Crystal; Symmetry; Theory; Remark; Result; observed
CaF2-type cobalt disilicide; -; DFT-PBEsol; -; single-crystal elastic constant C44 93.05 GPa; C44 = 84 GPa (single crystal, 298 K, ultrasonic)
SnO₂ (tin(IV) oxide); P3₂21; MACE-MPA-0 (machine-learned potential); -; "single-crystal elastic constant C44 5.04 GPa; Hill-averaged Poisson ratio 0.176; polycrystalline longitudinal sound velocity 1.606 km s⁻¹; polycrystalline shear wave velocity 1.007 km s⁻¹; Debye characteristic temperature from elastic data 123.0 K"; "SnO2 (P42/mnm): Poisson's ratio = 0.29 (single crystal, Voigt-Reuss-Hill average of ultrasonic elastic constants), longitudinal speed of sound = 7.05 km/s, Debye temperature = 555 K (single crystal, from elastic constants, from ultrasonic elastic constants); SnO2 (rutile, P42/mnm): transverse speed of sound = 3.84 km/s"
ZnMn₃Te₄; P3̄m1; PET-OMat-S (machine-learned potential); -; single-crystal elastic constant C44 10.62 GPa; -
Bi₂TiAlO₆; P4/mmm; SevenNet-l3i5 (machine-learned potential); -; "single-crystal elastic constant C44 60.59 GPa; Hill-averaged Poisson ratio 0.348; polycrystalline longitudinal sound velocity 5.604 km s⁻¹; polycrystalline shear wave velocity 2.705 km s⁻¹; Debye characteristic temperature from elastic data 399.5 K"; -
TiSiC2; P63mc; PET-OMat-S (machine-learned potential); -; "single-crystal elastic constant C44 57.07 GPa; Hill-averaged Poisson ratio 0.307; polycrystalline longitudinal sound velocity 9.060 km s⁻¹; polycrystalline shear wave velocity 4.784 km s⁻¹; Debye characteristic temperature from elastic data 697.5 K"; -
Au (gold); -; DFT-PBEsol; -; "single-crystal elastic constant C44 36.58 GPa; Hill-averaged Poisson ratio 0.433; polycrystalline longitudinal sound velocity 3.297 km s⁻¹; polycrystalline shear wave velocity 1.132 km s⁻¹; Debye characteristic temperature from elastic data 149.1 K"; C44 = 43.6 GPa (single crystal, 298 K), Poisson's ratio = 0.44 (293 K), longitudinal speed of sound = 3240 m/s (293 K, hard-drawn), transverse speed of sound = 1200 m/s (293 K, hard-drawn), Debye temperature = 170 K (3-layer polytype, calorimetric, Debye curve fitted where Cm = half of 3R)
Rh; Fm-3m; DFT-r2SCAN; -; "single-crystal elastic constant C44 197.4 GPa; Hill-averaged Poisson ratio 0.258; polycrystalline longitudinal sound velocity 6.352 km s⁻¹; polycrystalline shear wave velocity 3.628 km s⁻¹; Debye characteristic temperature from elastic data 500.7 K"; C44 = 184.1 GPa (single crystal, 300 K), Poisson's ratio = 0.258, longitudinal speed of sound = 6190 m/s, transverse speed of sound = 3465 m/s, or 3.465 km/s (polycrystal, 293 K), Debye temperature = 480 K (low-temperature value)
MnPtF₆; R3̄; PET-OMat-S (machine-learned potential); not the ground state; single-crystal elastic constant C44 32.34 GPa; -
HfWCrC3; P3m1; PET-OMat-S (machine-learned potential); -; "single-crystal elastic constant C44 195.2 GPa; Hill-averaged Poisson ratio 0.245; polycrystalline longitudinal sound velocity 6.352 km s⁻¹; polycrystalline shear wave velocity 3.690 km s⁻¹; Debye characteristic temperature from elastic data 556.6 K"; -
CdSnS₂; R3̄m; PET-OMat-S (machine-learned potential); -; "single-crystal elastic constant C44 23.62 GPa; Hill-averaged Poisson ratio 0.337; polycrystalline longitudinal sound velocity 4.118 km s⁻¹; polycrystalline shear wave velocity 2.043 km s⁻¹; Debye characteristic temperature from elastic data 240.1 K"; -
RuCoNiSi₆; P3m1; SevenNet-l3i5 (machine-learned potential); -; single-crystal elastic constant C44 34.09 GPa; -
Ge3SSe2; P-3m1; MACE-MPA-0 (machine-learned potential); -; "single-crystal elastic constant C44 53.00 GPa; Hill-averaged Poisson ratio 0.281; polycrystalline longitudinal sound velocity 4.568 km s⁻¹; polycrystalline shear wave velocity 2.520 km s⁻¹; Debye characteristic temperature from elastic data 299.1 K"; -
MgHgZn₂O₄; P3m1; DFT-PBE; -; "single-crystal elastic constant C44 22.31 GPa; Hill-averaged Poisson ratio 0.376; polycrystalline longitudinal sound velocity 4.796 km s⁻¹; polycrystalline shear wave velocity 2.135 km s⁻¹; Debye characteristic temperature from elastic data 300.3 K"; -
Pd (palladium); -; DFT-PBEsol; -; "single-crystal elastic constant C44 77.14 GPa; Hill-averaged Poisson ratio 0.381; polycrystalline longitudinal sound velocity 4.767 km s⁻¹; polycrystalline shear wave velocity 2.089 km s⁻¹; Debye characteristic temperature from elastic data 287.9 K"; C44 = 72 GPa (fcc, 300 K), Poisson's ratio = 0.39 (fcc), longitudinal speed of sound = 4540 m/s (fcc, 293 K), transverse speed of sound = 1900 m/s (fcc), Debye temperature = 274 K (bulk value)
Nb₂RuNiSi₂; R3̄m; MACE-MPA-0 (machine-learned potential); -; "single-crystal elastic constant C44 51.80 GPa; Hill-averaged Poisson ratio 0.358; polycrystalline longitudinal sound velocity 5.164 km s⁻¹; polycrystalline shear wave velocity 2.428 km s⁻¹; Debye characteristic temperature from elastic data 323.1 K"; -
HfMoN₂; P6̄m2; PET-OMAD-S (machine-learned potential); -; "single-crystal elastic constant C44 150.1 GPa; Hill-averaged Poisson ratio 0.253; polycrystalline longitudinal sound velocity 6.622 km s⁻¹; polycrystalline shear wave velocity 3.809 km s⁻¹; Debye characteristic temperature from elastic data 572.2 K"; -